Crystal; Symmetry; Case; Functional; Remark; Result; measured
Ti2Cl3I3; Amm2; -; DFT-LDA; -; "density of states within about 0.4 eV of the Fermi level 0.967 states/eV per atom; largest spin moment on one atom 0.000 μB"; -
ordered W0.25Mo0.75S0.5Se1.5; Pm, no. 6; V_S× defect (next to 1 Mo and 2 W), 24-atom cell, from the pure elements; PET-OMAD-S (machine-learned potential); doubtful: it includes the strain energy of another functional's geometry; formation energy 3.57 eV; -
AsIn4N3(11-20) slab; P3m1, no. 156; 3.7 Å film; PBEsol+D3(BJ); doubtful: it includes the strain energy of another functional's geometry; surface energy 0.98 J/m2; -
GaPtSr(11-20) slab; P-6m2, no. 187; 4.3 Å film; HSE; doubtful; density of states within about 0.2 eV of the Fermi level 0.372 states/eV per atom; -
AlBaO8P2; P-3m1, no. 164; Te_P defect, 25% Te; r2SCAN+D4; -; density of states within about 0.4 eV of the Fermi level 0.371 states/eV per atom; -
CZTS; I-4, no. 82; Mo_Sn defect, 1 in 5; r²SCAN; doubtful; largest spin moment on one atom 1.310 μB; -
MoPtS6Sn; P312, no. 149; 2D slab, 2 layers; HSE; -; computed band gap 0.45 eV; -
Na4HgP2; R-3m; (11-20) surface, 12.4 Å film; optB88-vdW; -; ionization potential 3.77 eV; -
Nb5Ru6Ta; Immm, no. 71; -; HSE; -; computed band gap 0.00 eV; -
W6Co3NiAl6; P-6; -; r²SCAN; -; "density of states within about 0.4 eV of the Fermi level 0.702 states/eV per atom; energy of mixing from W3Co2Al3 and W3Ni2Al3 in the P-62m structure -0.406 meV/atom"; -
BaAl; R-3m; Si substituting for Al, 1 in 14; DFT-LDA; -; computed gap between filled and empty levels 0.000 eV; -
Br2Cl4K2Mn(101) slab; I4/mmm, no. 139; 11.3 Å film; r²SCAN; -; largest spin moment on one atom 3.068 μB; -
ordered GeS0.375Te0.625; Pm, no. 6; H_i× defect, 32-atom cell; HSE; -; computed gap between filled and empty levels 0.000 eV; -
B6HfV2(10-10) slab; P6/mmm, no. 191; 4.6 Å film; r²SCAN; -; computed band gap 0.00 eV; -
Al5Pd; I4/mcm, no. 140; Zn_Pd defect, 1 in 8; r²SCAN; -; "lattice constant a 6.338 Å; lattice constant c 10.04 Å; mean distance from the doped site to its 10 nearest neighbours 2.650 Å; change in volume per atom 0.148 %"; -
Cd2CuMgO4; Cmmm, no. 65; -; SevenNet-0 (machine-learned potential); -; elastic Debye temperature 385.9 K; -
HfN6NbTi4; P3m1, no. 156; Hf_Ti× defect (site 1 of 4), 48-atom cell; r²SCAN; -; density of states within about 0.4 eV of the Fermi level 0.404 states/eV per atom; -
ordered MgS0.2Te0.8; I-4m2, no. 119; -; GGA-PBEsol; -; lowest optical phonon at the zone centre (negative if imaginary) 37.62 cm⁻¹; -
CGaV3(110) slab; Cmcm, no. 63; 11.3 Å film; r²SCAN; -; "mean distance to the nearest neighbour 2.076 Å; distance between the film's outermost nuclei 10.31 Å; shortest distance between two atoms 1.879 Å"; -
La2N3OTa(100) slab; Immm, no. 71; 7.9 Å film; GGA-PBEsol; -; computed smallest direct gap 1.018 eV; -
BaN2Zr(100) slab; P4/nmm, no. 129; 6.2 Å film; HSE12s; -; computed band gap 1.78 eV; bulk BaN2Zr (P4/nmm): band gap = 1.97 eV (polycrystal, optical absorption edge)
Sn3U; P4/mmm, no. 123; V_U× defect, 32-atom cell; r²SCAN; -; "density of states within about 0.4 eV of the Fermi level 0.667 states/eV per atom; spin polarisation near the Fermi level 2.79 %; largest spin moment on one atom 2.522 μB"; -
Co2GaNb2Sb; I-42d, no. 122; -; MACE-MPA-0 (machine-learned potential); -; volume 16.7 Å³/atom; -
Fe6SiGe2; P-62m; (10-10) surface, 22.3 Å film; HSEsol; doubtful: it includes the strain energy of another functional's geometry; surface energy 1.54 J/m2; -
AlHSiSr(11-20) slab; P3m1, no. 156; 4.2 Å film; HSE; -; electron affinity 2.96 eV; -
AuS2ScSeSn(010) slab; Cmcm, no. 63; 21.0 Å film; GGA-PBEsol; -; ionization potential 4.71 eV; -
F5Pd2; P-1, no. 2; Cl_F defect (site 2 of 3), 1 in 20; HSE; -; density of states within about 0.4 eV of the Fermi level 0.216 states/eV per atom; -
Ac2O3; P-3m1; neutral O interstitial, 30-atom cell; r²SCAN; -; largest shift of a host atom 0.705 Å; -
cesium tellurate; I4/mmm, no. 139; -; r²SCAN; -; computed band gap 1.55 eV; -
OSc2; -; (101)-oriented film, about 12 Å thick; HISS+SOC; -; computed band gap 0.00 eV; -
AlCa5Ga2; Fmmm, no. 69; V_Ca× defect (8-fold site), 32-atom cell, from the pure elements; r2SCAN-L; doubtful: it includes the strain energy of another functional's geometry; formation energy 2.05 eV; -
CaPd12; P6/mmm; -; GFN1-xTB (tight binding); -; "elastic constant C44 16.85 GPa; Poisson's ratio (Hill average) 0.420"; -